First-principles data

AlGaInAs3 [C2221] / MACE-MPA-0 (machine-learned potential) / atomic volume: 25 A^3/atom
zincblende MnTe / GGA-PBEsol / atomic volume: 30 A^3/atom; vs experiment: MnTe (P63/mmc): volume = 26.62 Å³/atom (diffraction)
Mo4TeSSe6 [Cm] / MACE-MPA-0+D3(BJ) (machine-learned potential) / atomic volume: 21 A^3/atom
RbC2N2Br [C2/m], -1.5% biaxial strain in the (001) plane / GGA-PBEsol / atomic volume: 28 A^3/atom
WO3 [P-421m], biaxially strained by +1.5% in the (001) plane / r²SCAN / atomic volume: 14 A^3/atom; vs experiment: unstrained WO3 (P21/c): volume = 13.24 Å³/atom (diffraction)
InNa2SbIBr5 [P1] / GGA-PBEsol / atomic volume: 34 A^3/atom
chalcopyrite InCuSe2 / GGA-PBEsol / atomic volume: 24 A^3/atom; vs experiment: volume = 24.29 Å³/atom (diffraction)
Si4C3Ge [I-42m], under uniaxial strain of -0.8% in the [001] direction / GGA-PBEsol / atomic volume: 12 A^3/atom
K2NaLiTeSe [I212121] / GGA-PBEsol / atomic volume: 29 A^3/atom
Rb2TlInO4 [P2/m] / GGA-PBEsol / atomic volume: 16 A^3/atom
AlAgRb2Cl6 [Fm-3m] / GGA-PBEsol / atomic volume: 25 A^3/atom
GaIn2TeSe2 [P3m1] / PET-OMAD-S+D3(BJ) (machine-learned potential) / atomic volume: 27 A^3/atom